Computed values

rev-vdW-DF2 predicts that trigonal lanthanum aluminum silicide LaAlSi₂ (space group P3̄m1) has a formation energy from the elements of -0.5 eV atom⁻¹.
optB88-vdW gives Au5Sn (space group R32) (-3% biaxial strain in the (0001) plane) (remark: doubtful: the k-mesh, or the interpolation on it, may be too coarse) a DOS within ~0.2 eV of EF of 0.291 states/eV per atom.
rev-vdW-DF2 predicts that rhombohedral Sb₈S₉ (space group R3̄m) (uniaxial strain ∥ [11̄00]: -2.4%) has an E(ε) − E(0) of 3.048 meV per atom and a tension-positive uniaxial stress of -1.594 GPa.
r2SCAN+rVV10 gives trigonal GeC (space group P3m1) ((0001) plane strained biaxially by -2%) a volume of 12 Å^3/atom.
PBEsol+DMFT predicts that rhombohedral titanium tin selenide TiSn₂Se₆ (space group R3̄) has a largest paramagnetic-state d-shell local moment at long times of 0.050 Bohr magnetons, a largest instantaneous d-electron local moment of 1.416 Bohr magnetons and a quasiparticle mass enhancement 1/Z of 1.054.
GGA-PBEsol predicts that Na2MnF4 (space group Fmmm) has a magnetization M of 0.0 Bohr magnetons per atom.
MACE-MPA-0 (machine-learned potential) gives A15 V₃Ir (space group Pm3̄n) ((110) plane strained biaxially by +1.2%) a volume of 14 Å^3/atom. Experiment gives unstrained V3Ir (Pm-3n) a volume of 13.70 Å³/atom (diffraction).
HSEsol predicts that Mg4Nb2O9 (space group P3) has a calculated bandgap energy of 3.8 eV.
GGA-PBEsol gives tetragonal Lu₂NBi (space group P4/nmm) a volume of 21 Å^3/atom.
r²SCAN predicts that tetragonal manganese phosphide Mn₅P₃ (space group I4/mcm) has a DOS within ~0.4 eV of EF of 0.376 states/eV per atom, a spin polarisation near the Fermi level of -0.05 %, a polycrystalline shear modulus in the Voigt-Reuss-Hill approximation of 79.18 GPa, a Hill Young's modulus EH of 199.3 GPa, a C11 of 285.4 GPa and a C12 of 70.14 GPa.
GGA-PBEsol predicts that tetragonal magnesium manganese selenide MgMnSe₂ (space group P4/mmm) (at p = 5 GPa) (remark: not the ground state) has a volume of 18 Å^3/atom.
SevenNet-0+D3(BJ) (machine-learned potential) predicts that orthorhombic magnesium tin zinc oxide MgSnZn₂O₄ (space group Imm2) has a formation energy from the elements of -1.5 eV atom⁻¹.
HSE predicts that orthorhombic lithium magnesium iodide Li₂MgI₄ (space group Cmmm) has a density of 4.202 g/cm³, a nearest-neighbor distance averaged over all atoms of 2.942 Å, a unit-cell parameter a of 8.549 Å, a unit-cell edge length b of 12.01 Å, a c lattice constant of 4.202 Å and an I-site bond distance averaged over the first neighbor shell of 2.974 Å.
GGA-PBEsol gives orthorhombic Fe₂Pd₇ intermetallic (space group Fmmm) (FM state) a DOS within ~0.4 eV of EF of 0.867 states/eV per atom, a spin polarisation near the Fermi level of -38.90 % and a highest spin magnetic moment among all atomic sites of 3.158 Bohr magnetons.
GGA-PBEsol gives tetragonal ordered Ba₁.₅Ca₀.₅Ti₂O₅ (space group I4/mmm) (remark: without LO-TO splitting) an ω_max(Γ) of 691 1/cm.
GGA-PBEsol gives monoclinic RuCu₄Al₅ intermetallic (space group C2/m) (remark: without LO-TO splitting) an ω_max(Γ) of 376 1/cm.
rMS-RPBEl gives orthorhombic lanthanum platinum germanide LaPtGe₂ (space group Cmcm) (uniaxial strain ∥ [010]: +3.6%) a DOS within ~0.2 eV of EF of 0.359 states/eV per atom.
v2-sregTM predicts that rhombohedral lanthanum copper selenide LaCuSe₃ (space group R3̄c) has a calculated bandgap energy of 0.0 eV.
r²SCAN gives AuNi2InSn4 (space group P-3m1) (+1% biaxial strain in the (11-20) plane) a volume of 21 Å^3/atom.
r²SCAN predicts that Nb3Ru2Mo2 (space group R-3m) has a compression modulus of 240 GPa.
HSE06+BSE gives monoclinic Ge₂H₄O₂SSe (space group Pc) (at p = 1 GPa) a lowest direct exciton binding energy of 0.565 eV and a n_BSE(589 nm) of 2.323.
rVV10 gives HfTiMoS6 (space group R3) a volume of 20 Å^3/atom.
MACE-MPA-0 (machine-learned potential) gives CeCoNiAs2 (space group P4/nmm) (remark: without LO-TO splitting) an ω_max(Γ) of 253 1/cm.
HSE gives orthorhombic Ca₂CdAsSb (space group Cmc2₁) a calculated Eg (direct) of 1.340 eV.